| Compound | Space group | Case | Method | Remark | Result | measured |
|---|---|---|---|---|---|---|
| trigonal Se | - | +1% uniaxial strain along [11-20] | LDA | doubtful: it relaxed to a cell whose proportions differ from the given one's by over 8% | theoretical band gap 0.24 eV | unstrained Se (grey (trigonal), P3121): band gap = 1.8 eV |
| wurtzite InBi | - | - | r²SCAN | doubtful: it includes the strain energy of another functional's geometry | energy relative to the Immm structure -80.50 meV/atom | - |
| GeBiSb₃S₇ | P3m1 | - | rVV10 | - | density 4.861 g/cm³; mean distance to the nearest neighbour 2.751 Å; lattice constant a 3.983 Å; lattice constant c 21.67 Å; mean distance from the S site to its first shell of neighbours 2.828 Å | - |
| In2GaSbAs2 | Imm2 | - | GGA-PBEsol | - | bulk modulus 54 GPa | - |
| CrCl₃ | - | 2D sheet, on the lattice of CrBr3 | RPBE | - | ionization energy 6.89 eV | - |
| MgZn₅O₆ | Cm | +3.6% uniaxial strain along [001] | rigid-ion Morse (force field) | - | energy relative to the unstrained cell 5.205 meV/atom; uniaxial stress, positive in tension 4.065 GPa | - |
| SiO₂ | I4₁/amd | - | MACE-MPA-0 (machine-learned potential) | - | energy relative to the C2 structure 226.2 meV/atom | - |
| Ga₃Al₃As₂Sb₄ | Cm | -0.8% biaxial strain in the (100) plane | PET-OMat-S (machine-learned potential) | - | energy relative to the unstrained cell 1.161 meV/atom; mean in-plane stress, positive in tension -0.860 GPa | - |
| TiO₂ | P3₂21 | -1.6% biaxial strain in the (0001) plane | PBE+D2 | - | volume 18.2 Å³/atom | unstrained TiO2 (P42/mnm): volume = 10.38 Å³/atom (diffraction) |
| ordered Ge₀.₂₅Si₀.₇₅ | P-4m2 | - | PET-OMAD-S (machine-learned potential) | - | volume 20.6 Å³/atom | - |
| Co₂PF | R-3m | - | r²SCAN | - | theoretical band gap 0.00 eV | - |
| MgIr₂O₄ | Fd-3m | - | GGA-PBEsol | - | volume 11.6 Å³/atom | - |